- MoRb2Cl4Br2 [I4/mmm]: AM05 net magnetization 0.22 Bohr magnetons per atom
- PbCoIrMn [F-43m], at 12 GPa: GGA-PBEsol net magnetization 1.26 Bohr magnetons per atom
- MnMgSi [P4/nmm]: rSCAN (remark: not the ground state) net magnetization 0.79 Bohr magnetons per atom
- ZnPd2Ni [Fm-3m]: HSE06 hybrid DFT net magnetization 0.26 Bohr magnetons per atom
- Ti2WS5Te [P3m1], on the lattice of WMo2S5Te: rVV10+SOC net magnetization 0.06 Bohr magnetons per atom
- Mo2InGaO8 [Imm2]: r2SCAN meta-GGA net magnetization 0.17 Bohr magnetons per atom
- MnVCs2F6 [Fm-3m]: r2SCAN+SOC net magnetization 0.20 Bohr magnetons per atom
- RuLa2NaO6 [C2/m]: BLYP (remark: not the ground state) net magnetization 0.30 Bohr magnetons per atom
- FePSe [Pmn21]: GGA-PBEsol net magnetization 0.22 Bohr magnetons per atom
- Pd3V [R-3m]: AM05 net magnetization 0.30 Bohr magnetons per atom
- SnMn2CuO6 [R3]: mBEEF net magnetization 0.76 Bohr magnetons per atom
- fct PtCo, +1.2% uniaxial strain along [110]: BLYP net magnetization 1.14 Bohr magnetons per atom; vs expt.: unstrained PtCo (P4/mmm): net moment = 1.2 μB/atom
- Zn6CuMn [P4/mmm], +2% biaxial strain in the (001) plane: optB88-vdW net magnetization 0.37 Bohr magnetons per atom
- Ag3CrS4 [P-43m]: MS2 net magnetization 0.19 Bohr magnetons per atom
- PdNiF6 [R-3]: PBEsol+SOC net magnetization 0.25 Bohr magnetons per atom; vs expt.: saturation moment per atom = 0.177 μB (LiSbF6 type, 4.2 K, magnetization vs 1/H)
- L12 Fe3Ge: mBEEF net magnetization 1.89 Bohr magnetons per atom; vs expt.: saturation moment per atom = 1.65 μB (cubic L1_2 (ε1), 0 K)